{"formula": "cubic Au3Cd intermetallic", "sg": "Pm-3m", "xc": "DFT (PBEsol)", "mean atomic volume [Å³ per atom]": 17.5, "expt.": "Au3Cd (P4/mmm): volume 17.46 Å³/atom (diffraction)"}
{"formula": "cubic MoSe3 (molybdenum triselenide)", "sg": "Im-3", "xc": "DFT (r2SCAN)", "mean atomic volume [Å³ per atom]": 21.9}
{"formula": "trigonal rubidium cadmium bismuth fluoride (RbCdBiF6)", "sg": "P312", "xc": "mBEEF", "mean atomic volume [Å³ per atom]": 20.7}
{"formula": "cubic LiRb2SbCl6", "sg": "Fm-3m", "xc": "DFT (PBEsol)", "mean atomic volume [Å³ per atom]": 27.2}
{"formula": "NiNO2F6", "sg": "Cmmm", "case": "at 1.5 GPa", "xc": "r2SCAN+D3(BJ)", "mean atomic volume [Å³ per atom]": 10.9}
{"formula": "tetragonal K2Cs2OAt2", "sg": "I4/mmm", "xc": "r2SCAN+rVV10", "mean atomic volume [Å³ per atom]": 40.7}
{"formula": "tetragonal tantalum niobium nitride (TaNbN)", "sg": "P4/nmm", "xc": "DFT (LDA)", "mean atomic volume [Å³ per atom]": 12.7}
{"formula": "CdHg3O4", "sg": "Pm", "case": "-1% biaxial strain in the (010) plane", "xc": "BEEF-vdW", "mean atomic volume [Å³ per atom]": 16.8}